Calculated properties

At the MACE-MPA-0 (machine-learned potential) level, Ga3BN2P2 (space group P3m1) (remark: without LO-TO splitting) shows a highest zone-center phonon frequency of 550 cm-1.

At the HSE03 level, NbVAu2 (space group #123) (ε_biax = -0.75% in the (110) plane) (remark: without LO-TO splitting) shows a highest zone-center phonon frequency of 199 cm-1.

At the DFT-r2SCAN level, HfV3P2 (space group I4mm) (+1.5% biaxial strain in the (110) plane, other dimensions held) (remark: without LO-TO splitting) shows a highest zone-center phonon frequency of 402 cm-1.

According to vdW-DF-cx, CaAlF6 (space group Fm-3m) (+1.5% uniaxial strain along [111], other dimensions held) (remark: without LO-TO splitting) has a highest zone-center phonon frequency of 571 cm-1.

At the DFT-HSE06 level, Rb2LiAlF6 (space group P-3m1) (remark: without LO-TO splitting) shows a highest zone-center phonon frequency of 689 cm-1.

According to DFT-PBEsol, RhNiCu6 (space group #123) (remark: without LO-TO splitting) has a highest zone-center phonon frequency of 268 cm-1.

At the DFT-PBEsol level, PbHg2ZnS4 (space group #121) (remark: without LO-TO splitting) shows a highest zone-center phonon frequency of 296 cm-1.

At the DFT-PBEsol level, HgSn4S5 (space group #166) (lattice fixed to that of PbSn4S5) (remark: without LO-TO splitting) shows a highest zone-center phonon frequency of 212 cm-1.

According to SevenNet-0 (machine-learned potential), MoPd4 (space group #166) (ε_biax = +0.75% in the (0001) plane) (remark: without LO-TO splitting) has a highest zone-center phonon frequency of 243 cm-1.

According to DFT-r2SCAN, SrTiPt2Al (space group #119) (remark: without LO-TO splitting) has a highest zone-center phonon frequency of 306 cm-1.

According to PET-OMat-S (machine-learned potential), MgPtIn (space group #216) (remark: without LO-TO splitting) has a highest zone-center phonon frequency of 215 cm-1.

At the DFT-PBEsol level, Ba4MgTe5 (space group #166) (remark: without LO-TO splitting) shows a highest zone-center phonon frequency of 198 cm-1.

At the DFT-r2SCAN level, ordered Mg0.25Zn0.75O (space group #25) (remark: without LO-TO splitting) shows a highest zone-center phonon frequency of 563 cm-1.

At the N12 level, Cs2SiCl5I (space group #107) (remark: without LO-TO splitting) shows a highest zone-center phonon frequency of 410 cm-1.

At the DFT-PBEsol level, Ga3BP3As (space group #38) (lattice fixed to that of Ga3BP3Sb) (remark: without LO-TO splitting) shows a highest zone-center phonon frequency of 577 cm-1.

According to HSE06+D3(BJ), N2SeS2O2 (space group #15) (at a pressure of 2 GPa) (remark: without LO-TO splitting) has a highest zone-center phonon frequency of 1273 cm-1.

At the DFT-HSE06 level, MgRh5 (space group P-62m) (remark: without LO-TO splitting) shows a highest zone-center phonon frequency of 321 cm-1.

At the PET-OMat-S (machine-learned potential) level, Os6AlSi (space group #123) (remark: without LO-TO splitting) shows a highest zone-center phonon frequency of 285 cm-1.

According to PET-MAD-S 1.6 (machine-learned potential), Pb4MgS5 (space group R-3m) (at 1 GPa) (remark: without LO-TO splitting) has a highest zone-center phonon frequency of 308 cm-1.

According to DFT-r2SCAN, Ba3SrZn2Bi2Sb2 (space group #6) (remark: without LO-TO splitting) has a highest zone-center phonon frequency of 187 cm-1.

According to r2SCAN+rVV10, MgWO4 (space group #15) (remark: without LO-TO splitting) has a highest zone-center phonon frequency of 949 cm-1. Measurements on MgWO4 (wolframite, P2/c) find a highest zone-centre phonon of 916.8 cm⁻¹ (single crystal, Raman scattering).

At the EAM (force field) level, TiMo2Pt (space group #40) (remark: without LO-TO splitting) shows a highest zone-center phonon frequency of 398 cm-1.

According to DFT (LDA), AlTe (space group #225) (+0.75% strain applied along the [001] axis) (remark: without LO-TO splitting) has a highest zone-center phonon frequency of 157 cm-1.

At the DFT-PBEsol level, Mg2GeO4 (space group #74) (remark: without LO-TO splitting) shows a highest zone-center phonon frequency of 773 cm-1. In experiments on Mg2GeO4 (Fd-3m), the highest zone-centre phonon is 777 cm⁻¹ (powder, Raman).

At the DFT (LDA) level, NbCoSi (space group F-43m) (remark: without LO-TO splitting) shows a highest zone-center phonon frequency of 345 cm-1.

At the DFT-r2SCAN level, Cd2Zn2Se3Te (space group #6) (remark: without LO-TO splitting) shows a highest zone-center phonon frequency of 206 cm-1.

At the DFT-r2SCAN level, NbV2C (space group #63) (remark: without LO-TO splitting) shows a highest zone-center phonon frequency of 565 cm-1.

At the DFT-r2SCAN level, KNa2PO3S (space group Cm) (-1% biaxial strain in the (001) plane) (remark: without LO-TO splitting) shows a highest zone-center phonon frequency of 1056 cm-1.

At the rigid-ion Morse (force field) level, Sc2MgO4 (space group R3m) (remark: without LO-TO splitting) shows a highest zone-center phonon frequency of 867 cm-1.

At the DFT-r2SCAN level, CdSnBr6 (space group #148) (remark: without LO-TO splitting) shows a highest zone-center phonon frequency of 193 cm-1.

At the CHGNet 0.3.0 (machine-learned potential) level, Ta2Pd (space group #129) (at a pressure of 2 GPa) (remark: without LO-TO splitting) shows a highest zone-center phonon frequency of 147 cm-1.

At the DFT-r2SCAN level, TiVW2 (space group #123) (remark: without LO-TO splitting) shows a highest zone-center phonon frequency of 294 cm-1.